Calculated properties

Sc2SnSiO7 (space group Cm) by MACE-MPA-0+D3(BJ) (machine-learned potential) -> bulk elastic modulus 118 GPa
CdHgS2 (space group P3m1) by Stillinger-Weber (force field) -> bulk elastic modulus 65 GPa
In7NP6 (space group Imm2) by PET-MAD-S 1.6+D3(BJ) (machine-learned potential) -> bulk elastic modulus 73 GPa
MnCdSn2O6 (space group R3) by MACE-MPA-0 (machine-learned potential) -> bulk elastic modulus 139 GPa
diamond-cubic Ge (space group Fd-3m) by DFT-LDA -> bulk elastic modulus 73 GPa [experiment: bulk modulus 75.2 GPa (single crystal, 298 K, from single-crystal stiffnesses)]
PtAgAu2 (space group P2/m) by MACE-MPA-0 (machine-learned potential) -> bulk elastic modulus 142 GPa
Ga2AlP2As (space group Imm2) by PET-OMat-S (machine-learned potential) -> bulk elastic modulus 72 GPa
Cd4HgTe5 (space group R3m) by Stillinger-Weber (force field) -> bulk elastic modulus 43 GPa
Nb5Pt3Si8 (space group Pm) by PET-OMAD-S (machine-learned potential) -> bulk elastic modulus 176 GPa
LaAgBiSb (space group P4/nmm) by GGA-PBE -> bulk elastic modulus 58 GPa
A15 V3Si by SevenNet-l3i5 (machine-learned potential) -> bulk elastic modulus 178 GPa [experiment: bulk modulus 171 GPa (300 K)]
cubic perovskite YAlO3 by SevenNet-0+D3(BJ) (machine-learned potential) -> bulk elastic modulus 204 GPa [experiment: YAlO3 (Pnma): bulk modulus 192 GPa (isothermal equation of state from diffraction to 8.8 GPa)]